PBEsol+SOC run on GdCuSi (space group #194) finished: total magnetic moment per atom = 2.34 μ_B/atom; vs experimental value: GdCuSi (AlB2 type, P6/mmm): saturation moment per atom = 2.3 μB
BEEF-vdW run on CoPdMn2 (space group R-3m) finished: total magnetic moment per atom = 2.33 μ_B/atom
DFT-LDA run on NbFe₂Pt (space group #123) finished: total magnetic moment per atom = 0.65 μ_B/atom
DFT (PBEsol) run on FeNiGe₂ (space group #191), 2/2 superlattice finished: total magnetic moment per atom = 0.33 μ_B/atom
HSE06 hybrid DFT run on MnFeNi₄GaSi (space group #99), 2/2 superlattice finished: total magnetic moment per atom = 1.12 μ_B/atom
vdW-DF-cx run on CoNiCuSn (space group Amm2), 1 + 1 superlattice finished: total magnetic moment per atom = 0.00 μ_B/atom
PBEsol+SOC run on FeNi2 (space group P-3m1) finished: total magnetic moment per atom = 1.24 μ_B/atom; vs experimental value: FeNi2 (alloy, Fm-3m): saturation moment per atom = 1.444 μB (2 K, SQUID)
DFT (PBEsol) run on Fe₃CuBi₂Sb₂Te₄ (space group #6), 1/1 superlattice (remark: not the ground state) finished: total magnetic moment per atom = 0.60 μ_B/atom
PBEsol+SOC run on Sc₆Ru₄FeCo (space group #123), 1/1 superlattice finished: total magnetic moment per atom = 0.11 μ_B/atom
SOGGA run on MnRhCoGa (space group F-43m) finished: total magnetic moment per atom = 1.02 μ_B/atom; vs experimental value: MnRhCoGa (alloy, Fm-3m): saturation moment per atom = 0.8475 μB (5 K, SQUID magnetometry)
DFT (PBEsol) run on FeRuNi2Au4 (space group P4mm), 2 + 2 superlattice finished: total magnetic moment per atom = 0.44 μ_B/atom
DFT-LDA run on Fe2CoGe (space group F-43m) finished: total magnetic moment per atom = 1.22 μ_B/atom; vs experimental value: saturation moment per atom = 1.25 μB (polycrystal, 5 K, SQUID magnetometry at 5 T)
DFT (PBEsol) run on Ni₆MnBi (space group #225), 1/1 superlattice finished: total magnetic moment per atom = 0.59 μ_B/atom
HSE06 hybrid DFT run on Ir₃PtCo₂ (space group #156) (remark: doubtful: the cells may be in different spin or electronic states, so their differences needn't come from the stated change) finished: total magnetic moment per atom = 0.78 μ_B/atom
HSE06 hybrid DFT run on MgMnW₂O₈ (space group #3), 1/1 superlattice (remark: not the ground state) finished: total magnetic moment per atom = 0.42 μ_B/atom
TM run on MnFe2Ge (space group P4/mmm) finished: total magnetic moment per atom = 1.52 μ_B/atom; vs experimental value: MnFe2Ge (alloy, P63/mmc): saturation moment per atom = 1.375 μB (saturation magnetization)
HSEsol run on Sc4Mn4Si3Ge (space group Pm) finished: total magnetic moment per atom = 1.25 μ_B/atom
LDA (VWN) run on nickel (Ni) finished: total magnetic moment per atom = 0.63 μ_B/atom; vs experimental value: saturation moment per atom = 0.6 μB (fcc)
r2SCAN meta-GGA run on Eu₂HFCl₂ (space group #11), 2/2 superlattice finished: total magnetic moment per atom = 2.33 μ_B/atom
DFT (PBEsol) run on Ta₅VPdAu (space group #25), 3/3 superlattice finished: total magnetic moment per atom = 0.13 μ_B/atom
r2SCAN meta-GGA run on FeCo₄ (space group #87) finished: total magnetic moment per atom = 1.96 μ_B/atom; vs experimental value: Fe0.2Co0.8 (alloy): saturation moment per atom = 1.95 μB
DFT-LDA run on Ti2AgAu (space group Pmm2), 3 + 3 superlattice (remark: doubtful: the result may owe much to the strain of another method's geometry) finished: total magnetic moment per atom = 0.33 μ_B/atom
PBEsol+SOC run on Sr₂FeCuO₄ (space group #12), 2/2 superlattice (remark: not the ground state) finished: total magnetic moment per atom = 0.37 μ_B/atom
DFT-LDA run on Mn₂Co₂SiGe (space group #164), 2/2 superlattice finished: total magnetic moment per atom = 0.78 μ_B/atom
r2SCAN meta-GGA run on L10 CoNi, 1/1 superlattice finished: total magnetic moment per atom = 1.28 μ_B/atom; vs experimental value: CoNi (Fm-3m): saturation moment per atom = 1.2 μB (extrapolated to 0 K and infinite field, magnetic induction)
r2SCAN meta-GGA run on HfTaMn₂ (space group #123) finished: total magnetic moment per atom = 0.13 μ_B/atom
DFT (PBEsol) run on VFeNiPt (space group #123), 1/1 superlattice (remark: doubtful) finished: total magnetic moment per atom = 0.22 μ_B/atom
r2SCAN meta-GGA run on FeRuAl₂ (space group #123) finished: total magnetic moment per atom = 0.43 μ_B/atom
DFT (PBEsol) run on Rh₆CoNi (space group #123), 1/1 superlattice (remark: doubtful) finished: total magnetic moment per atom = 0.54 μ_B/atom
EV93 run on MnCu₄ZnInGa (space group #99), 2/2 superlattice finished: total magnetic moment per atom = 0.45 μ_B/atom
optB86b-vdW run on B35 iron monogermanide finished: total magnetic moment per atom = 0.63 μ_B/atom; vs experimental value: FeGe (B20, P213): saturation moment per atom = 0.5 μB (bulk, field-saturated helimagnet)
r2SCAN+rVV10 run on MnPtSe₂S₂ (space group #10), 4/4 superlattice finished: total magnetic moment per atom = 0.50 μ_B/atom